compound & space group & system & method & result & observed \\
\hline
bcc iron & #229 & (001)-oriented surface, slab thickness = 11.3 Å & PBE & surface energy 2.6 J m⁻² & Fe (Im-3m): mean surface energy = 1.95 J/m² (in ultra high vacuum or helium) \\
CoNiSi2 & P21 & (001) surface, 8.9 Å film & PBE & near-Fermi-level density of states (DOS, window half-width ≈ 0.2 eV) 0.508 states/eV per atom & - \\
monoclinic gallium phosphide & #12 & neutral native gallium interstitial, -1% biaxial (11-20) strain, 36-atom supercell, Ga-rich conditions & PBEsol & formation energy 2.7 eV & - \\
rocksalt lead telluride & #225 & - & r2SCAN+rVV10 & volume 34 Å^3/atom & volume = 33.73 Å³/atom (diffraction) \\